First-principles data

ScMoI2Cl4 (space group Pmma, no. 51) was studied in r2SCAN+U, where its largest atomic magnetic moment equals 2.14 μ_B, its saturation magnetization equals 0.00 T and its E(lowest non-FM order) − E(FM) equals -138 meV per magnetic atom.
Cs2BiAlO4 (space group Pmn2_1, no. 31) was studied in r2SCAN, where its crystallographic density Dx equals 5.64 g/cc, its E_hull (compound itself excluded from the hull) equals 112 meV atom⁻¹ and its crystal binding energy relative to isolated atoms equals 4.33 eV per atom.
Within r2SCAN+rVV10, BiCu2O4 (space group I41/a) is found to have a modulus of rigidity of 49 GPa and an elastic modulus (E) of 133 GPa.
Within PBE, Fe2SiS4 (space group Fd-3m, no. 227) is found to have a volume of 15.4 Å³/atom. Experiment gives Fe2SiS4 (Pnma) a volume of 18.54 Å³/atom (diffraction).
Within r2SCAN+rVV10, rhombohedral CrCl3 (space group R-3) is found to have a heat of formation of -1.59 eV per atom. In the lab, CrCl3 (phase not stated) shows a formation enthalpy of -556.5 kJ/mol (298 K).
Within r2SCAN, Sr2GdRuO6 (space group P21/c) is found to have a net spin moment of 0.00 μB per atom.
Within r2SCAN+rVV10, PtTh2Cl2 (space group P-3m1, no. 164) is found to have a heat of formation of -1.77 eV per atom.
Ba3Pb3V4O16 (space group R3, no. 146) was studied in r2SCAN, where its volume equals 15.5 Å³/atom.
BiPd2O4 (space group I41/a) was studied in r2SCAN+rVV10, where its compression modulus equals 164 GPa.
Within r2SCAN+rVV10, Pt4Se3Br2 (space group C2/c, no. 15) is found to have a volume of 22.9 Å³/atom.
Eu2YAgSe4 (space group I4/mmm, no. 139) was studied in r2SCAN (remark: the magnetic order is undecided), where its largest atomic magnetic moment equals 6.80 μ_B, its saturation magnetization equals 0.77 T, its absolute DOS spin polarization at EF equals 96 % and its E(lowest non-FM order) − E(FM) equals 0.0 meV per magnetic atom.
MnNbO4 (space group P-1, no. 2) was studied in r2SCAN, where its theoretical bandgap equals 1.03 eV.
Within HSEsol, LiCuZnTe2 (space group P-4m2, no. 115) is found to have a theoretical bandgap of 1.74 eV.
Ca3CoO5 (space group P4/ncc, no. 130) was studied in r2SCAN+U, where its net spin moment equals 0.00 μB per atom.
BrF (space group P1, no. 1) was studied in r2SCAN+rVV10, where its theoretical bandgap equals 2.11 eV.
Be3Nb2S6 (space group Pm) was studied in r2SCAN, where its volume equals 16.0 Å³/atom.